| crystal | symmetry | experiment | theory | result |
|---|---|---|---|---|
| hexagonal As1 Ti2 | P63/mmc | - | r2SCAN+rVV10 | crystallographic density D_x 5.33 g/cm³; E_coh 4.73 eV/atom; total density of states (TDOS) at E_F 0.703 per eV per atom |
| tetragonal Fe2 Mo1 O6 | P42/mnm | - | r2SCAN+U | calculated band gap E_g 1.90 eV |
| orthorhombic Be1 Mg1 Te2 | Pna21 | - | HSE06 | calculated band gap E_g 3.26 eV |
| tetragonal ordered Hf0.5Ti0.5O2 | I41/a | HfTiO4 (orthorhombic alpha-PbO2 type, disordered, Pbcn): formation enthalpy = -2034 kJ/mol (powder, 298 K, oxide-melt solution calorimetry with tabulated oxide enthalpies) | r²SCAN | formation energy from the elements -3.54 eV/atom |
| orthorhombic O4 Pb5 | Pmmn | - | r2SCAN+rVV10 | formation energy from the elements -1.12 eV/atom |
| FeMo3O6 | R3 | - | r2SCAN+U | bulk modulus K 203 GPa |
| tetragonal Ca3 O2 | P4/nmm | - | r²SCAN | formation energy from the elements -2.54 eV/atom |
| Th8PaNi18Ir27 | P6/mmm | - | r²SCAN | bulk modulus K 237 GPa |
| rhombohedral As1 Cd1 K4 P1 | R3m | - | r²SCAN | atomic volume 37.3 Å3/atom |
| Fe4Al2O9 | P-3c1 | - | r²SCAN | crystallographic density D_x 4.90 g/cm³; formation energy ΔE_cp relative to the most competing phases 41 meV per atom; E_coh 5.61 eV/atom |
| tetragonal Fe1 Pd7 | I4/mmm | - | r²SCAN | crystallographic density D_x 11.34 g/cm³; formation energy ΔE_cp relative to the most competing phases 5 meV per atom; E_coh 4.28 eV/atom; total density of states (TDOS) at E_F 0.73 per eV per atom |
| K3Fe2GaO6 | P21 | - | r²SCAN | formation energy from the elements -1.87 eV/atom |